We ran r2SCAN+rVV10 on ScGaTe3 (Cmc2_1) and found that its lattice thermal conductivity along the a axis at 300 K from the Boltzmann transport equation with r2SCAN is 5.70 W/m-K, its r2SCAN lattice thermal conductivity κL in the b direction at 300 K from the phonon Boltzmann equation is 0.75 W/m-K, its κL along c at 300 K (r2SCAN-BTE) is 3.56 W/m-K, its thermal-conductivity-weighted median phonon mean free path at 300 K from r2SCAN BTE calculations is 53.9 nm, its directionally averaged lattice thermal conductivity κl at 300 K for a monoisotopic composition (Peierls–Boltzmann equation, r2SCAN) is 3.39 W/m-K and its 4-phonon to total scattering rate ratio for heat-carrying modes (phonon BTE, r2SCAN, 300 K) is 8.5 %. Experiment gives K3Ta3O6(BO3)2 (P-62m) a volume of 13.02 Å³/atom (diffraction). When K3Ta3O6(BO3)2 (P-62m) is calculated with r2SCAN meta-GGA, the volume per atom is 13.1 A^3/atom. We ran r2SCAN+rVV10 on the (001) surface of TlLaI (P4/nmm) and found that its specific surface energy is 0.27 J m-2. We ran HSE06 hybrid DFT on Ba2Sc2O5 (Pbam) (temperature: 300) and found that its maximum directional lattice thermal conductivity κ_lat at T = 300 K (BTE with HSE06 force constants) is 4.27 W/m-K, its mean phonon thermal conductivity κph at 300 K for isotopically pure material (Boltzmann transport, HSE06) is 3.76 W/m-K, its proportion of heat-carrying phonon scattering due to 4-phonon interactions at 300 K (Peierls-Boltzmann equation, HSE06 hybrid functional) is 6.2 %, its Λ50 at 300 K (phonon BTE, HSE06) is 21.1 nm, its lattice thermal conductivity κa at 300 K (Boltzmann transport, HSE06 hybrid functional) is 4.27 W/m-K and its BTE-calculated LTC along the b axis at 300 K using HSE06 is 3.44 W/m-K. We ran HSE06 hybrid DFT on Sr5V3O12Cl (P63/m) and found that its calculated Eg (direct) is 5.64 eV and its calculated band gap including spin-orbit coupling is 5.59 eV. When Ca2Rh3Ge (R-3m) is calculated with r2SCAN meta-GGA, the bulk elastic modulus is 124 GPa. We ran r2SCAN meta-GGA on Mo (Im-3m) and found that its phonon-limited resistivity at 300 K along the most conductive direction (r2SCAN, with any spin-orbit correction) is 5.46 μΩ-cm. When a (102) slab of La3NS3 (Pnma) is calculated with r2SCAN meta-GGA, the specific surface energy is 0.61 J m-2. When Y2TeSe2 (Immm) is calculated with r2SCAN meta-GGA, the lattice thermal conductivity along the a axis at 300 K from the Boltzmann transport equation with r2SCAN is 6.22 W/m-K, the r2SCAN lattice thermal conductivity κL in the b direction at 300 K from the phonon Boltzmann equation is 5.87 W/m-K, the κL along c at 300 K (r2SCAN-BTE) is 3.38 W/m-K, the thermal-conductivity-weighted median phonon mean free path at 300 K from r2SCAN BTE calculations is 24.0 nm, the directionally averaged lattice thermal conductivity κl at 300 K for a monoisotopic composition (Peierls–Boltzmann equation, r2SCAN) is 5.22 W/m-K and the 4-phonon to total scattering rate ratio for heat-carrying modes (phonon BTE, r2SCAN, 300 K) is 16.5 %. When Cr8O21 (P1) is calculated with r2SCAN meta-GGA, the bulk elastic modulus is 28 GPa. When thiospinel CuZr2S4 is calculated with r2SCAN+rVV10, the plasma frequency ωp along a is 3.29 eV, the plasma energy along the b direction is 3.29 eV, the plasma frequency along the c axis is 3.29 eV and the maximum directional plasma frequency ωp,max is 3.29 eV. We ran HSE06 hybrid DFT on scheelite hafnium germanate and found that its net magnetization is 0.00 μB per atom. We ran r2SCAN+rVV10 on BiIn3S6 (Pnma) and found that its calculated band gap Eg is 1.09 eV. We ran r2SCAN meta-GGA on MgAl10O16 (R3m) and found that its lattice thermal conductivity along the a axis at 300 K from the Boltzmann transport equation with r2SCAN is 26.04 W/m-K, its r2SCAN lattice thermal conductivity κL in the b direction at 300 K from the phonon Boltzmann equation is 26.04 W/m-K, its κL along c at 300 K (r2SCAN-BTE) is 25.18 W/m-K, its thermal-conductivity-weighted median phonon mean free path at 300 K from r2SCAN BTE calculations is 99.9 nm, its directionally averaged lattice thermal conductivity κl at 300 K for a monoisotopic composition (Peierls–Boltzmann equation, r2SCAN) is 25.82 W/m-K and its 4-phonon to total scattering rate ratio for heat-carrying modes (phonon BTE, r2SCAN, 300 K) is 2.2 %. We ran r2SCAN meta-GGA on Ho2Ni2Al (Immm) and found that its density is 8.66 g/cm3, its energy above the convex hull of competing phases is -11 meV atom⁻¹ and its Fermi-level density of states is 0.55 per eV per atom. We ran HSE06 hybrid DFT on NaGaTe2 (I4/mcm) and found that its calculated band gap Eg is 0.93 eV.